r²SCAN gives Ca3ScPd12Ge2 in P21/m, no. 11 a mass per unit volume of 8.31 g/cm3, an energy above the convex hull of competing phases of 35 meV/atom, a crystal binding energy relative to isolated atoms of 4.44 eV per atom and a Fermi-level density of states of 0.24 per eV per atom.

r²SCAN predicts that SmTiO3Cl in C2/m, no. 12 (remark: 4f moments left out) has a net spin moment of 0.0 μB per atom.

r²SCAN predicts that rock-salt CsF in Fm-3m has a mass per unit volume of 4.65 g/cm3, an energy above the convex hull of competing phases of -352 meV/atom and a crystal binding energy relative to isolated atoms of 3.64 eV per atom. As measured, it has a density of 4.64 g/cm³ (single crystal) and a cohesive energy of 169 kcal/mol (six-coordinate structure).

r²SCAN gives TlHg2GaSe4 in P-421c, no. 114 a net spin moment of 0.0 μB per atom.

HSE gives wolframite-type InNbO4 a computed band-gap energy of 4.9 eV.

PBEsol+DMFT at 600 K with a fixed double counting, paramagnetic predicts that ZrFeSi in Pnma, no. 62 (double counting: fixed, kelvin: 600) has an energy gap from paramagnetic DMFT of 0.0 eV, a DMFT mass enhancement 1/Z of 2.9, a DMFT Sommerfeld coefficient C_el/T per formula unit of 35.8 mJ/(mol K²), a maximum persistent local moment μ_loc (one Cartesian component, paramagnetic DMFT) of 1.4 Bohr magnetons and a largest equal-time local moment along one axis in DMFT of 2.11 Bohr magnetons.

r2SCAN+rVV10 predicts that Tl2PbSnS4 in I-42m has a V/N of 27 Å³/atom.

r2SCAN+rVV10 predicts that RbBF4 in Pnma, no. 62 has a ΔE_f of -3.3 eV per atom. Experimentally, RbBF4 (Pnma) has a formation enthalpy of -1880 kJ/mol, or -3.247 eV/atom (298.15 K, National Bureau of Standards critical evaluation of thermochemical measurements).

r2SCAN+rVV10 gives EuH2 in Pnma, no. 62 a mass per unit volume of 6.51 g/cm3, an energy above the convex hull of competing phases of -49 meV/atom and a crystal binding energy relative to isolated atoms of 3.07 eV per atom.

GGA-PBE predicts that LiCoAlH5 in P4/nmm, no. 129 has a ΔE_f of -0.2 eV per atom.

HSE predicts that LiAcTeF2 in R3m, no. 160 has a net spin moment of 0.0 μB per atom.

r2SCAN+rVV10 gives Tl2C15F2 in Pm, no. 6 a V/N of 12 Å³/atom.

r2SCAN+U gives FeO2 in P21/c, no. 14 a mass per unit volume of 4.46 g/cm3 and an energy above the convex hull of competing phases of 209 meV/atom.

r2SCAN+rVV10 predicts that Cd3Mn2Te5 in I-4m2 has a ΔE_f of -0.5 eV per atom.

a study of an altermagnet's splitting in HSE06 (with r2SCAN's k-mesh correction) predicts that MgNiPtO4 in Imma, no. 74 (remark: from a coarse k-mesh) has a HSE06-calculated average altermagnetic (AM) splitting of opposite-spin bands of 0.062 eV.

r²SCAN gives AgAuIn6Bi2 in P4mm, no. 99 a modulus of elasticity in shear of 14 GPa and an E-modulus of 38 GPa.

r2SCAN+rVV10 gives C2I in Pmma, no. 51 a V/N of 19 Å³/atom.

r²SCAN predicts that Ta3B8 in C2/m, no. 12 has a V/N of 10 Å³/atom.

r²SCAN gives NaZnH3 in C2/c, no. 15 a ΔE_f of -0.2 eV per atom.

optB86b-vdW gives Ti2AgHg in P4/mmm, no. 123 (remark: the magnetic order is undecided) a highest magnetic moment on any atom of 0.05 Bohr magnetons, a saturation magnetization of 0.02 T, a magnitude of the spin polarisation P at the Fermi energy of 3 % and a ferromagnetic stabilization energy relative to the lowest competing magnetic order of 2 meV per magnetic atom.

a learned potential, which relaxed it where DFT didn't gives LiCaCoO6H6 in P1, no. 1 a MLIP equilibrium volume V_0 of 7.91 Å³/atom, an E_form (relaxed and evaluated with an ML potential) of -1.577 eV per atom and an energy above the convex hull after relaxation with a machine-learned potential alone of 50 meV/atom.

HSE gives LiCu3P8 in P-1, no. 2 a net spin moment of 0.0 μB per atom.

HSE predicts that Ag3SiF7 in Cm has a computed smallest direct gap of 3.51 eV, a mass per unit volume of 5.02 g/cm3 and an energy above the convex hull of competing phases of 36 meV/atom.

r²SCAN predicts that Na2HPO4 in P21, no. 4 has a V/N of 11 Å³/atom.